DFT results

Sc2Ni2Zn (P4/m) by r2SCAN meta-GGA => compression modulus 108 GPa
Sr2ZnAl7 (P4mm) by r2SCAN meta-GGA => compression modulus 60 GPa
Mg$_{2}$ZnTe$_{3}$ (Cc) by r2SCAN meta-GGA => compression modulus 41 GPa
Ca2Sb2O7 (Imma) by r²SCAN+U => compression modulus 156 GPa; vs expt.: bulk modulus = 154.6 GPa (295 K, high-pressure X-ray diffraction to 9.23 GPa)
Pt$_{2}$AgCd$_{4}$ (R-3m) by r2SCAN meta-GGA => compression modulus 106 GPa
zinc aluminate spinel by r2SCAN meta-GGA => compression modulus 213 GPa; vs expt.: bulk modulus = 202 GPa (normal spinel, powder)
TiWTc (Cmcm) by r2SCAN meta-GGA => compression modulus 246 GPa
L12 TiPt$_{3}$ by r2SCAN meta-GGA => compression modulus 259 GPa
Ba$_{2}$SrSn$_{2}$O$_{7}$ (I4/mmm) by r2SCAN meta-GGA => compression modulus 127 GPa
olivine-type Mg$_{2}$GeSe$_{4}$ by r²SCAN+rVV10 => compression modulus 50 GPa
Ca$_{2}$Rh$_{3}$Si$_{5}$ (C2/c) by r2SCAN meta-GGA => compression modulus 135 GPa
Hf$_{4}$C$_{3}$Sb (P6$_{3}$/mmc) by r2SCAN meta-GGA => compression modulus 189 GPa
hexagonal lanthanum sesquioxide (P-3m1) by r²SCAN+rVV10 => compression modulus 125 GPa; vs expt.: bulk modulus = 113 GPa (A-type hexagonal)
Y$_{2}$MnFeO$_{6}$ (P2$_{1}$/c) by r²SCAN+U => compression modulus 179 GPa
ordered Mg$_{0.5}$Zn$_{0.5}$S (I-42d) by r²SCAN+rVV10 => compression modulus 70 GPa
InGa3O6 (Cm) by r2SCAN meta-GGA => compression modulus 100 GPa
GdTa3O9 (P21/m) by r2SCAN meta-GGA => compression modulus 148 GPa
HoMgIn (P-62m) by r2SCAN meta-GGA => compression modulus 60 GPa
LiSn$_{4}$Se$_{5}$ (I4/m) by r²SCAN+rVV10 => compression modulus 53 GPa
AgZn$_{2}$BO$_{4}$ (Pmn2$_{1}$) by r2SCAN meta-GGA => compression modulus 164 GPa
Li4MnSn2Se7 (Cc) by r2SCAN meta-GGA => compression modulus 31 GPa
AgZn3GaS5 (P1) by r2SCAN meta-GGA => compression modulus 74 GPa
CuHg$_{2}$GaSe$_{4}$ (I-42m) by r²SCAN+rVV10 => compression modulus 61 GPa
Zr$_{6}$Tc$_{5}$Pt (Immm) by r2SCAN meta-GGA => compression modulus 183 GPa